DFT results

Calculations on zinc-blende SiC (+3% uniaxial deformation along [110], cell otherwise fixed) with PBE yield a theoretical direct gap E_g,dir of 4.224 eV. Experiment gives unstrained SiC (3C, F-43m) a smallest direct gap of 6.0 eV (298 K).
Calculations on vacancy-ordered double perovskite Rb2SnCl6 with WC yield a theoretical direct gap E_g,dir of 2.451 eV. In the lab, it shows an optical gap of 4.42 eV (powder, diffuse reflectance).
Calculations on Al4TeSeS2 (P3m1) (+1.5% biaxial strain parallel to (0001), zero out-of-plane strain) with HSE06 yield a theoretical direct gap E_g,dir of 1.950 eV.
Calculations on Pb2ZrSnSe6 (Cm) with GW (G0W0@PBE) yield a theoretical direct gap E_g,dir of 1.583 eV.
With GFN1-xTB (tight binding), we obtain for B6N5P (P-62m) a theoretical direct gap E_g,dir of 1.109 eV.
Calculations on PbSn2O3 (P4/nmm) (uniaxial [001] strain of +0.75%) with PBE0@PBE yield a theoretical direct gap E_g,dir of 2.689 eV.
Calculations on Pb2ZrTiO6 (P4mm) with r2SCAN yield a theoretical direct gap E_g,dir of 3.382 eV.
Calculations on GeSi5C6 (P3m1) (on the lattice of SnSi5C6) with r2SCAN+rVV10 yield a theoretical direct gap E_g,dir of 3.451 eV.
With HSE03, we obtain for an isolated sheet of WMoTe4 (biaxial strain ε_∥ = -1.2%) a theoretical direct gap E_g,dir of 1.548 eV.
Calculations on ZnSn3O4 (P4mm) (at 1 GPa) with LDA yield a theoretical direct gap E_g,dir of 1.371 eV.
Calculations on WO2Cl2 (Pmc2_1) with LDA yield a theoretical direct gap E_g,dir of 1.666 eV. Measurements on WO2Cl2 (Cc) find a band gap of 2.8 eV (UV-vis diffuse reflectance).
Calculations on PbCdS2 (P3m1) with r2SCAN yield a theoretical direct gap E_g,dir of 2.149 eV.
Calculations on Sr2HfSnO6 (I4/m) (+2% uniaxial deformation along [110], cell otherwise fixed) with HSE06@PBE yield a theoretical direct gap E_g,dir of 6.123 eV.
With HSE06@PBE, we obtain for Nb2O5 (I4/mmm) a theoretical direct gap E_g,dir of 2.918 eV. In the lab, Nb2O5 (orthorhombic T-phase, Pbam) shows a band gap of 3.42 eV (powder, UV-vis spectroscopy).
With PBE0, we obtain for ScN (P63/mmc) a theoretical direct gap E_g,dir of 2.952 eV. When ScN (rock-salt, Fm-3m) is measured, the smallest direct gap is 2.1 eV.
Calculations on Hf2PtNiGe2 (P-4m2) (-1% biaxial strain parallel to (001)) with r2SCAN0 yield a theoretical direct gap E_g,dir of 1.703 eV.
With PBEsol, we obtain for Pb2SbCl (P3m1) a theoretical direct gap E_g,dir of 0.697 eV.
Calculations on CdZnTe2 (R3m) (-3.6% biaxial strain parallel to (0001), zero out-of-plane strain) with HSE06@PBE yield a theoretical direct gap E_g,dir of 1.500 eV.
Calculations on an isolated sheet of YInTe2Cl2 (biaxial strain ε_∥ = +4.8%) with HSE06 yield a theoretical direct gap E_g,dir of 2.705 eV.
Calculations on zinc-blende HgSe (+2.4% biaxial strain parallel to (111)) with r2SCANh (remark: doubtful: the step to a band edge, which was taken from another method's bands, may not hold here) yield a theoretical direct gap E_g,dir of 0.270 eV. Measurements on unstrained HgSe (F-43m) find a band gap of 0.0 eV (zero-gap material).
With r2SCAN+D3(BJ), we obtain for WMo3S4Se4 (P3m1) (+2% biaxial strain parallel to (0001), zero out-of-plane strain) a theoretical direct gap E_g,dir of 0.768 eV.
With PBE0, we obtain for cubic BaTiO3 (Pm-3m) a theoretical direct gap E_g,dir of 4.021 eV. In the lab, it shows a band gap of 3.41 eV (thermal gap from high-temperature equilibrium conductivity (above 600 C), conductivity minimum vs PO2).
With GW (G0W0@LDA), we obtain for CdZnS2 (P3m1) a theoretical direct gap E_g,dir of 2.329 eV.
Calculations on SiO2 (P6_222) (uniaxial [0001] strain of -2.25%) with PBE0 yield a theoretical direct gap E_g,dir of 8.411 eV. As measured, unstrained SiO2 (P42/mnm) has an optical gap of 8.75 eV (single crystal, 290 K, optical absorption threshold).